{"formula": "Ti4MoWNi2Si8", "sg": "Cm", "xc": "GGA-PBE", "N(E) within ~0.4 eV of E_F [states/eV per atom]": 0.464, "E_mix (ref. Ti2MoNiSi4 and Ti2WNiSi4, both Pm) [meV/atom]": -0.284}
{"formula": "hexagonal RuSi", "sg": "P-6m2", "xc": "AM05", "N(E) within ~0.4 eV of E_F [states/eV per atom]": 0.562}
{"formula": "trigonal Lu2O3(0001) surface", "sg": "P-3m1", "case": "t_film = 5.6 Å", "xc": "GGA-PBE", "remark": "doubtful: it includes the strain energy of another functional's geometry", "surface energy γ [J m-2]": 0.52}
{"formula": "tetragonal AgAu(101) surface", "sg": "P4/mmm", "case": "t_film = 11.7 Å", "xc": "GGA-PBEsol", "workfunction [eV]": 4.90}
{"formula": "monoclinic Hf3SnSe2S6", "sg": "C2/m", "case": "atomically thin sheet, 1-layer-thick film", "xc": "r²SCAN+D3(BJ)", "EA [eV]": 6.24}
{"formula": "tetragonal Al2Cd", "sg": "I4/mmm", "case": "Vac_{Cd}⁰ center, supercell of 27 atoms", "xc": "GGA-PBEsol", "N(E) within ~0.4 eV of E_F [states/eV per atom]": 0.428}
{"formula": "tetragonal Ni3Fe(100) surface", "sg": "I4/mmm", "case": "t_film = 5.3 Å", "xc": "GGA-PBE", "magnetization M [μ_B/atom]": 1.25}
{"formula": "Fe3Sn", "sg": "P63/mmc", "xc": "GGA-PBEsol", "atomic volume [A^3/atom]": 13.2, "measured": "volume 13.98 Å³/atom (diffraction)"}
{"formula": "trigonal MoGeC2(11-20) surface", "sg": "P3m1", "case": "t_film = 6.4 Å", "xc": "GGA-PBEsol", "N(E) within ~0.2 eV of E_F [states/eV per atom]": 0.313}
{"formula": "ZnSe(110) surface", "case": "t_film = 13.9 Å", "xc": "GGA-PBEsol", "EA [eV]": 4.00, "measured": "electron affinity 4.12 eV ((110) face, photoemission ionisation energy minus band gap)"}
{"formula": "SnSi3C2Ge2", "sg": "R3m", "xc": "GGA-PBEsol", "lattice parameter a [angstrom]": 3.603, "lattice parameter c [angstrom]": 36.10}
{"formula": "tetragonal CoCuAl2(110) surface", "sg": "P4/mmm", "case": "t_film = 4.0 Å", "xc": "GGA-PBEsol", "workfunction [eV]": 4.74}
{"formula": "orthorhombic ZrNb2C3", "sg": "Immm", "xc": "GGA-PBE", "crystallographic density D_x [g/cm³]": 7.345, "nearest-neighbor distance averaged over all atoms [angstrom]": 2.258, "lattice parameter a [angstrom]": 3.217, "b [angstrom]": 4.558, "lattice parameter c [angstrom]": 9.654, "average distance between Zr and its 6 nearest neighbours [angstrom]": 2.298}
{"formula": "monoclinic ordered In0.5Ga0.5ScO3", "sg": "Cm", "xc": "SevenNet-0 (machine-learned potential)", "shear modulus (VRH average) [GPa]": 43.12, "Young's modulus (Voigt–Reuss–Hill average) [GPa]": 116.1, "max. Γ phonon freq. (computed cell) [1/cm]": 682.7, "Poisson's ratio (Hill)": 0.346, "polycrystalline longitudinal sound velocity [km/s]": 6.265, "isotropic aggregate V_S [km/s]": 3.036}
{"formula": "monoclinic ordered Sn0.5Ge0.25Si0.25O2", "sg": "C2", "xc": "LAK", "remark": "doubtful: it includes the strain energy of another functional's geometry", "E_mix (ref. Ge3SiO8 and Sn3SiO8, both C2) [meV/atom]": -2.640}
{"formula": "LiSc2NbO6", "sg": "Pm", "xc": "SevenNet-0 (machine-learned potential)", "shear modulus (VRH average) [GPa]": 26.59, "Young's modulus (Voigt–Reuss–Hill average) [GPa]": 71.16, "max. Γ phonon freq. (computed cell) [1/cm]": 872.4, "Poisson's ratio (Hill)": 0.338, "polycrystalline longitudinal sound velocity [km/s]": 5.699, "isotropic aggregate V_S [km/s]": 2.817}
{"formula": "cubic CoNi3Si8", "sg": "Pm-3m", "case": "Vac_{Si}⁰ center, supercell of 24 atoms", "xc": "GGA-PBE", "avg. 1NN radial relaxation around the defect (+ outward, − inward) [angstrom]": 0.036, "maximum atomic displacement in the host lattice [angstrom]": 0.089}
{"formula": "tetragonal Zn2SeO", "sg": "P-4m2", "xc": "LDA", "remark": "doubtful: it includes the strain energy of another functional's geometry", "E_mix (ref. ZnSe and ZnO, both F-43m) [meV/atom]": 165.6}
{"formula": "2H-SiC(10-10) surface", "sg": "P63mc", "case": "H-terminated 5.4 Å slab", "xc": "PBE+D3(BJ)", "E_vac − E_VBM [eV]": 5.07}
{"formula": "AuCuSn2", "sg": "P-3m1", "xc": "PET-OMat-S (machine-learned potential)", "compression modulus [GPa]": 73}
{"formula": "KHg2", "sg": "Imma", "case": "(110) surface, 10.8 Å film", "xc": "PET-MAD-S 1.6 (machine-learned potential)", "surface energy γ [J m-2]": 0.32}
{"formula": "CsHF2", "case": "(100) film, about 9 Å thick (on the ordered crystal's own axes), with Br for the outermost F", "xc": "revTPSS", "E_vac − E_VBM [eV]": 6.39}
{"formula": "tetragonal LaCuOS(100) surface", "sg": "P4/nmm", "case": "t_film = 6.0 Å", "xc": "GGA-PBE", "E_vac − E_VBM [eV]": 3.64}
{"formula": "monoclinic W3ReS6Se2", "sg": "Cm", "case": "atomically thin sheet, 2 layers thick", "xc": "WC", "calculated energy band gap [eV]": 0.00}